According to GGA-PBE, Ni4ZnO5 (space group Immm) (under biaxial strain of +3% in the (001) plane, other dimensions fixed) has an average nearest-neighbour interatomic distance of 2.133 Å, a d_min(Ni–first shell) of 2.121 Å and a largest Ni–ligand distance in the first coordination shell of 2.183 Å.

At the GGA-PBE level, ordered Sn0.25Ge0.75O2 (space group Pmmm) shows a largest Ge–ligand distance in the first coordination shell of 2.001 Å.

At the MACE-MPA-0 (machine-learned potential) level, CoZnTe2 (space group P3m1) shows a formation energy from the elements of -0.1 eV per atom.

At the GGA-PBEsol level, NiAg11Sn3Sb (space group Pm) shows a formation energy from the elements of 0.0 eV per atom.

At the MACE-MPA-0+D3(BJ) (machine-learned potential) level, Y2PbZrO6 (space group R32) shows an atomic volume of 15 Å^3/atom.

According to r²SCAN, ScBi2AlO6 (space group P-6m2) has a c13 of 131.8 GPa, a c33 of 236.5 GPa, a c44 of 87.69 GPa, a polycrystalline Poisson's ratio ν (Hill average) of 0.362, a polycrystalline P-wave velocity of 5.630 km s⁻¹ and a v_t (polycrystal) of 2.619 km s⁻¹.

At the MACE-MPA-0 (machine-learned potential) level, hexagonal La2O3 (space group P-3m1) (+2% [11-20] uniaxial strain) shows an atomic volume of 17 Å^3/atom. In experiments on unstrained La2O3 (Ia-3), the volume is 18.62 Å³/atom (diffraction).

According to r2SCAN+D4, La4C2N5 (space group C2/m) (cell parameters taken from La4B2N5) has a DOS within ~0.4 eV of E_F of 0.266 states/eV per atom.

According to r²SCAN, Mg2STe (space group P4/mmm) (at 4 GPa) has a lattice parameter a of 3.906 Å, a c-axis lattice parameter of 5.482 Å, a ρ_calc of 4.136 g/cm3, an average nearest-neighbour interatomic distance of 2.741 Å, a d_min(Te–first shell) of 2.741 Å and a largest Te–ligand distance in the first coordination shell of 2.762 Å.

According to r²SCAN, NbFeSb half-Heusler has a min. optical phonon freq. at Γ (imag. as negative) of 207.4 cm⁻¹.

According to GGA-PBE, Al6As (space group R-3m) has a DOS within ~0.4 eV of E_F of 0.360 states/eV per atom.

According to PET-OMat-S (machine-learned potential), Ni2Si (space group Pnma) (+3% uniaxial strain along [100], other dimensions held) has a strain energy E_s of 5.964 meV per atom and a σ_uniaxial (tensile > 0) of 5.522 GPa.

According to optB88-vdW, ordered W0.5Mo0.5N (space group P-6m2) has a DOS within ~0.4 eV of E_F of 0.401 states/eV per atom.

At the GGA-PBE level, InAlP2 (space group P-4m2) (remark: without LO-TO splitting) shows a highest optical phonon frequency at Γ of 401 cm⁻¹.

According to optB88-vdW, WSeTe (space group P3m1) has a calculated VBM–CBM gap of 0.0 eV.

According to PET-MAD-S 1.6 (machine-learned potential), TiN (space group Fm-3m) (cell parameters taken from ZrN) (remark: without LO-TO splitting) has a highest optical phonon frequency at Γ of 273 cm⁻¹.

At the GGA-PBEsol level, InB3N2P2 (space group Amm2) shows an atomic volume of 12 Å^3/atom.

At the GGA-PBEsol level, Rb (space group Fm-3m) shows a DOS within ~0.2 eV of E_F of 0.900 states/eV per atom and a Fermi velocity averaged over the Fermi surface of 7.182 10⁵ m/s.

At the PBEsol+D3(BJ) level, hexagonal CdTe (initial space group Cmc21) shows a c33 of 73.75 GPa, a c44 of 9.96 GPa, an energy difference ΔE with respect to the wurtzite phase of 0.00 meV per atom, a polycrystalline Poisson's ratio ν (Hill average) of 0.385, a polycrystalline P-wave velocity of 3.214 km s⁻¹ and a v_t (polycrystal) of 1.391 km s⁻¹. Measurements on CdTe (zincblende, F-43m) find a Poisson's ratio of 0.41, a longitudinal speed of sound of 3.4 km/s (300 K) and a transverse speed of sound of 1.7 km/s (300 K).

At the GGA-PBE level, CdIn2Se2Te2 (space group Fmm2) shows a ρ_calc of 5.311 g/cm3 and an average nearest-neighbour interatomic distance of 2.724 Å.

According to GW (G0W0@PBE), ordered InP0.5As0.5 (space group P-4m2) has a calculated VBM–CBM gap of 0.8 eV.

According to GGA-PBEsol, Mg2CdO3 (space group C2/m) has a calculated minimum direct band gap of 2.289 eV.

At the GLLB-SC level, BeZnS2 (space group P3m1) shows a hole eff. mass (directional harmonic avg.) of 0.597 mₑ.

At the GGA-PBE level, Y2GeSiO7 (space group Cm) shows a min. optical phonon freq. at Γ (imag. as negative) of 92.16 cm⁻¹ and a ⟨ε_∞⟩ of 3.345.

According to PBE+D3(BJ), ordered W0.5Mo0.5S2 (space group P-6m2) (under biaxial strain of +4.5% in the (0001) plane, other dimensions fixed) has a strain energy E_s of 58.53 meV per atom and a mean in-plane stress (negative in compression) of 11.19 GPa.

At the GGA-PBE level, CuAlF4 (space group Cmmm) shows an atomic volume of 13 Å^3/atom.

According to GGA-PBEsol, In2GaAlS6 (space group P-6m2) (at 2 GPa) has a calculated minimum direct band gap of 0.487 eV.

At the GGA-PBEsol level, ordered Mg0.5Zn0.5 (space group Pm-3m) (at 2.5 GPa) shows an atomic volume of 17 Å^3/atom.

According to bond-order (force field), ordered Cd0.75Zn0.25Te (space group Cm) has an atomic volume of 32 Å^3/atom.

According to MACE-MPA-0 (machine-learned potential), LaFeNi4 (space group P-6m2) (under biaxial strain of +2.25% in the (0001) plane, other dimensions fixed) has a strain energy E_s of 11.29 meV per atom and a mean in-plane stress (negative in compression) of 5.126 GPa.

At the optB88-vdW level, SnSSe (space group P6_3mc) shows a DOS within ~0.2 eV of E_F of 0.450 states/eV per atom.

At the DFT-LDA level, ordered In0.5Al0.5Sb (space group P3m1) shows an atomic volume of 31 Å^3/atom.